First-principles data

crystal, space group, case, method, remark, result, measured
WMoGe2Si2, "Cm, no. 8", -2% equibiaxial strain in (010), SevenNet-l3i5 (machine-learned potential), -, mean atomic volume 14 Å³ per atom, -
Cs2Ba3Sr3, "R3m, no. 160", -1% [0001] uniaxial strain, PBE+D4, -, calculated E_g 0.0 eV, -
Fe2CoNi, "P4/mmm, no. 123", -, WC, -, density of electronic states g(E) within roughly 0.2 eV on either side of the Fermi level 1.217 states/eV per atom; spin polarization P close to the Fermi level -74.33 %; max. atomic spin moment m_s 2.734 Bohr magnetons, -
HfNbSn2O8, "P-4m2, no. 115", -, GGA-PBE, doubtful, density of electronic states g(E) within roughly 0.4 eV on either side of the Fermi level 0.249 states/eV per atom, -
Ag2InSbO5, "P4mm, no. 99", -, r²SCAN, -, mean atomic volume 14 Å³ per atom, -
Tl2TeCl6, "Fm-3m, no. 225", P = 1 GPa, GGA-PBEsol, -, mean atomic volume 26 Å³ per atom, Tl2TeCl6 (Fm-3m) at ambient pressure: volume = 28.68 Å³/atom (diffraction)
RuCo2Ni2Si10, "R-3m, no. 166", -, SevenNet-0 (machine-learned potential), -, lowest optical phonon frequency at Γ (imaginary shown as negative) 41.90 1/cm, -
L12 Fe3Pt, "Pm-3m, no. 221", -, GGA-PBEsol, -, density of electronic states g(E) within roughly 0.2 eV on either side of the Fermi level 1.089 states/eV per atom; mean magnitude of the group velocity on the Fermi surface 2.927 10⁵ m/s; spin polarization P close to the Fermi level -59.42 %; max. atomic spin moment m_s 2.663 Bohr magnetons, "ordered moment = 2.7 μB (ordered fcc, for Fe)"